Simulation summary

Compound & Space group & Case & Method & Remark & Result & measured \\
\hline
Heusler LiPd2Ge & Fm-3m & - & r2SCANh & - & cell volume per atom 14 Å^3/atom & - \\
tetragonal InAgS2 & - & r²SCAN-relaxed geometry & CAM-B3LYP & - & calculated electronic band gap 4.1 eV & band gap 1.87 eV (tetragonal chalcopyrite) \\
perovskite CuKF3 & I4/mcm & - & RPBE & - & a 6.298 Å; unit-cell edge length c 8.005 Å & a = 5.855, c = 7.846 Å (tetragonal perovskite, 295 K) \\
tetragonal Th3Si2 & P4/mbm & - & PET-OMat (a learned potential that was trained on PBE), at its own relaxed structure and not DFT's & - & ΔHf -0.6 eV atom⁻¹ & formation enthalpy -284.9 kJ/mol (tetragonal, 298 K) \\
Er-211 (CuEr2BaO5) & - & - & HSE06+D3 & 4f levels left out & calculated smallest valence-to-conduction band separation at the same k-point 3.80 eV & - \\
Ni2Si & Pnma & - & rev-vdW-DF2 & - & a 5.004 Å; b 3.720 Å; unit-cell edge length c 7.036 Å & a = 4.99, b = 3.72, c = 7.06 Å (diffraction, on the paper's own axes) \\
CuAl2-type NiZr2 & - & - & LDA & - & single-crystal elastic constant C33 187 GPa; single-crystal elastic constant C44 30.6 GPa; single-crystal elastic constant C66 11.3 GPa & C33 144.8 GPa (single crystal, 293 K), C44 23.99 GPa (single crystal, 293 K), C66 9.66 GPa (single crystal, 293 K) \\
tetragonal Sn2RbBr5 & I4/mcm & - & r2SCAN+D4 & - & calculated electronic band gap 2.6 eV & optical gap 3.2 eV (powder, optical spectroscopy) \\
D022 Ni3V & I4/mmm & - & PBEsol & - & ΔHf -0.3 eV atom⁻¹ & - \\
monoclinic SmK3As2S8 & C2/c & - & B3LYP & - & ΔHf -1.1 eV atom⁻¹ & - \\
cubic Tm2S3 & Ia-3 & - & LDA & - & a 12.243 Å & a = 12.489 Å (diffraction) \\
rock-salt RbBr & - & - & r2SCAN+D4 & - & ΔHf -2.0 eV atom⁻¹ & formation enthalpy -389 kJ/mol, or -2.02 eV/atom (298 K) \\
monoclinic EuKSiS4 & P2_1 & - & PBE+D3 & - & net spin moment 0.9 Bohr magnetons per atom & - \\
wurtzite BeO & - & - & HSEsol & the highest polar mode's & TO(Γ) frequency 759 1/cm & zone-centre TO phonon 722 cm⁻¹ (wurtzite, E1, Raman spectroscopy) \\
trigonal CaO2H2 & P-3m1 & - & HSEsol & the highest of several in any direction & Γ-point LO phonon wavenumber 3858 1/cm & - \\
monoclinic BaTe4O9 & C2/c & - & r2SCAN & of the electrons alone, at long wavelengths & RI 2.02; birefringence δ 0.188 & - \\
2-MnP4 & - & - & r2SCAN+rVV10 & - & binding energy per atom relative to free atoms 3.90 eV atom⁻¹ & - \\
tetragonal Pb2Pd & I4/mcm & - & PBE+D3 & - & longitudinal sound velocity 2.92 km s⁻¹; transverse sound velocity vt 1.33 km s⁻¹; ΘD 155 K & Debye temperature 152 K (calorimetric, low-temperature specific heat) \\
orthorhombic PbCsBr3 & - & - & LDA & it relaxed far from the starting structure & ΔHf -1.3 eV atom⁻¹ & - \\
B2 CsI & - & - & AM05 & - & longitudinal sound velocity 1.97 km s⁻¹; transverse sound velocity vt 1.13 km s⁻¹; ΘD 101 K & longitudinal speed of sound 2.212 km/s (CsCl structure, polycrystal, derived from elastic constants and density, VRH average), transverse speed of sound 1.276 km/s (CsCl type, 286 K, Hill average of single-crystal elastic constants, ultrasonic pulse), Debye temperature 102 K (from measurements near half the Debye temperature) \\
NdPO4 & P21/c & - & rVV10 & - & single-crystal elastic constant C33 198 GPa; single-crystal elastic constant C44 54.4 GPa; single-crystal elastic constant C66 50.1 GPa & - \\
tetragonal Tl6SeI4 & P4/mnc & - & r2SCAN0 & - & cell volume per atom 39 Å^3/atom & volume 37.04 Å³/atom (diffraction) \\
KAl3(SO4)2(OH)6 & R-3m & - & r2SCAN & - & cell volume per atom 9 Å^3/atom & volume 9.42 Å³/atom (diffraction) \\
Magnéli phase V4O7 & - & - & r2SCAN0 & - & cell volume per atom 10 Å^3/atom & volume 9.82 Å³/atom (diffraction) \\
monoclinic Ba2RbP5O15 & Pc & - & HSE06 & - & cell volume per atom 15 Å^3/atom & volume 14.94 Å³/atom (173 K, diffraction) \\
AlSb & F-43m & - & rVV10 & - & a 6.250 Å & a = 6.13 Å (zincblende, 293 K) \\
NiAs-type NiS & - & - & vdW-DF-cx & - & calculated electronic band gap 0.0 eV & band gap 0.15 eV (hexagonal NiAs-type, low-temperature phase, single crystal, optical reflectivity) \\
cubic LiF & Fm-3m & - & HSE06 & - & a 4.011 Å & a = 4.026 Å \\
ErAG (Al5Er3O12) & - & - & vdW-DF2 & - & ΔHf -3.7 eV atom⁻¹ & - \\
modified-fluorite RuO2 & - & - & optB88-vdW & - & G (polycrystalline average) 151 GPa; orientation-averaged Young's modulus 386 GPa; aggregate Poisson's ratio 0.276; single-crystal elastic constant C11 469 GPa; single-crystal elastic constant C12 197 GPa; single-crystal elastic constant C13 197 GPa & - \\
wurtzite CdSe & P63mc & - & PET-OMAD, Reuss's bound at 300 K, on a structure that the potential relaxed and DFT didn't & - & bulk modulus 50 GPa & bulk modulus 53 GPa (wurtzite) \\
C15 HfCo2 & Fd-3m & - & PBE & - & spin magnetic moment μS on the cobalt atom 0.74 μB & - \\